DFT results

Crystal; Space group; System; Functional; Remark; Result; expt.
Au; Fm-3m; Mg substituting for Au, 1 in 27; r2SCAN; -; density of states N(E) averaged over approximately EF ± 0.4 eV 0.304 states/eV per atom; -
Sr₂SbBr; R3̄m; (112̄0) slab, slab thickness = 9.5 Å; HSE12; -; theoretical band gap Eg 1.65 eV; -
LaScNiS₃; P2₁/m; (010) slab, slab thickness = 9.3 Å; r2SCAN; -; surface energy per unit area 1.01 J/m2; -
thallium tin trichloride; P1̄; substitutional bismuth on the tin site, site fraction 1/6; PBEsol+SOC; doubtful: the moment doesn't fit the electron count, so bands are partly filled on this k-mesh; "total magnetic moment per cell 0.719 Bohr magnetons; largest local spin magnetic moment μ_spin 0.273 Bohr magnetons; magnitude of the largest atomic orbital magnetic moment 0.036 Bohr magnetons"; -
Nb₄B₂SnAs; P6̄m2; substitutional tantalum on the niobium site (site 1 of 2), site fraction 1/16; HSE06; -; density of states N(E) averaged over approximately EF ± 0.4 eV 0.281 states/eV per atom; -
silver selenite; P2₁/c; substitutional phosphorus on the oxygen site (site 3 of 3), 4.17% P substitution; PBEsol; -; "cell length a 4.784 Å; length of lattice vector b 10.04 Å; c-axis lattice parameter 7.341 Å; mean dopant–nearest-neighbour distance 2.310 Å; relative change in mean atomic volume 4.214 %"; -
ScPtNiGa; P6̄m2; (112̄0) slab, slab thickness = 6.2 Å; HSE06; -; theoretical band gap Eg 0.00 eV; -
ordered VSnS₂.₅Se₁.₅; Cm; -; r2SCAN+D3(BJ); -; "cell length a 13.35 Å; length of lattice vector b 3.517 Å; c-axis lattice parameter 12.72 Å; density ρ 4.655 g cm⁻³; mean distance to the closest neighbouring atom 2.452 Å; β (conventional cell) 118.3 degrees"; -
Mn₂Ag₂AlS₆; -; (010) slab, thickness ≈ 10 Å, indices referred to the ordered cell, Te substituted for the outermost S; PBEsol; -; "density of states N(E) averaged over approximately EF ± 0.2 eV 0.347 states/eV per atom; spin polarization P close to the Fermi level -1.03 %; largest local spin magnetic moment μ_spin 2.377 Bohr magnetons"; -
Pb₂TeO₅; C2/m; -; r2SCAN; -; "mean clamped-ion dielectric constant 4.444; directionally averaged long-wavelength refractive index 2.108"; -
ordered Mg₀.₂₅Zn₀.₇₅O; Pmc2₁; substitutional nitrogen on the oxygen site (site 1 of 4), 12.5% N substitution; HSE06; doubtful: the k-mesh, or the interpolation on it, may be too coarse; "theoretical maximum bandgap in the neighbourhood of the Fermi energy 1.862 eV; total magnetic moment per cell 0.500 Bohr magnetons; largest local spin magnetic moment μ_spin 0.245 Bohr magnetons"; Mg0.25Zn0.75O (alloy, wurtzite, P63mc): band gap = 3.8 eV (film, 300 K, optical absorption)
Co₂ZnSi; -; (110) slab, thickness ≈ 11 Å, indices referred to the ordered cell, Fe substituted for the outermost Co; HSE06; -; theoretical band gap Eg 0.00 eV; -
Nb₂WAlC₂; P3m1; neutral niobium vacancy (site 4 of 4), periodic cell with 48 atoms; r2SCAN; -; "mean radial displacement of the defect's first coordination shell (positive outward) 0.009 Å; displacement d_max of the most displaced host atom 0.085 Å"; -
Nb4ZnSnC2; P-6m2; -; TM; -; density of states N(E) averaged over approximately EF ± 0.4 eV 0.498 states/eV per atom; -
Zr2IrP; P21/m; (001) surface, 14.1 Å film; PBEsol; -; density of states N(E) averaged over approximately EF ± 0.2 eV 0.735 states/eV per atom; -
BaPtZn₃; I4mm; -; PBEsol; -; formation energy from the elements -0.39 eV atom⁻¹; -
dinickel boride; Fm3̄m; neutral boron vacancy, periodic cell with 24 atoms; LDA; -; density of states N(E) averaged over approximately EF ± 0.4 eV 0.581 states/eV per atom; -
ScIn2AlN4; P2/m; neutral Sc-on-In antisite (site 1 of 2), 32-atom cell, from the pure elements; rVV10; doubtful: it includes the strain energy of another functional's geometry; defect formation energy -4.69 eV; -
In₅Ga₂Sn₄; C2/m; neutral gallium vacancy, periodic cell with 33 atoms; r2SCAN; -; density of states N(E) averaged over approximately EF ± 0.4 eV 0.450 states/eV per atom; -
hexagonal Fe₃Ge; -; (101̄1) slab, slab thickness = 12.0 Å; r2SCAN; doubtful; surface energy per unit area 1.91 J/m2; -
TaSiGe₂; P4̄m2; -; BEEF-vdW; -; theoretical band gap Eg 0.00 eV; -
ordered Cd₀.₈Zn₀.₂S₀.₂Te₀.₈; Imm2; (100) slab, slab thickness = 6.7 Å; PBEsol; -; "mean distance to the closest neighbouring atom 2.644 Å; separation of the closest pair of atoms 2.494 Å"; -
CaCdI₄; C2/m; 2D sheet, 1-layer-thick film; HSE06+D3; -; EA 3.75 eV; -
ScTi₅Co₆; C2/m; substitutional zirconium on the titanium site (site 2 of 3), site fraction 1/10; r2SCAN; doubtful: two programs disagree under PBEsol; total magnetic moment per cell 9.283 Bohr magnetons; -
ordered Cd₀.₆Hg₀.₄S₀.₂Te₀.₈; R3m; (112̄0) slab, slab thickness = 9.0 Å; LDA; -; EA 4.30 eV; -
ZrSe2I2; -; sheet; HSE06; -; "theoretical maximum bandgap in the neighbourhood of the Fermi energy 2.182 eV; theoretical E_LUMO − E_HOMO 2.182 eV"; -
YV₂Pd₉; P4/mmm; neutral palladium vacancy (site 1 of 4), periodic cell with 24 atoms; r2SCAN; -; "density of states N(E) averaged over approximately EF ± 0.4 eV 0.789 states/eV per atom; spin polarization P close to the Fermi level 59.37 %; total magnetic moment per cell 5.081 Bohr magnetons; largest local spin magnetic moment μ_spin 1.509 Bohr magnetons"; -
Mn₃ReO₆; P2₁/c; (010) slab, slab thickness = 5.2 Å; r2SCAN+rVV10; not the ground state; EA 4.34 eV; -
Cu₂C₃S₃; P1̄; substitutional antimony on the carbon site (site 1 of 3), site fraction 1/12; LDA; -; density of states N(E) averaged over approximately EF ± 0.4 eV 0.274 states/eV per atom; -
Al₆NP₄As; Pm; neutral aluminum vacancy (site 2 of 6), pure-element reservoirs, 24-atom supercell; LDA; doubtful: it includes the strain energy of another functional's geometry; defect formation energy 3.87 eV; -
Mg₃Zn₃S₄Se₂; P3m1; -; PBEsol; -; formation energy from the elements -1.04 eV atom⁻¹; -
ordered Sr₂GaSi₀.₅Ge₀.₅N; Pm; -; SOGGA11; -; "largest normal-mode wavenumber at the simulation cell's Brillouin-zone center 600.7 cm-1; E_mix (ref. Sr₂GaGeN and Sr₂GaSiN, both P21/m) 0.656 meV atom⁻¹"; -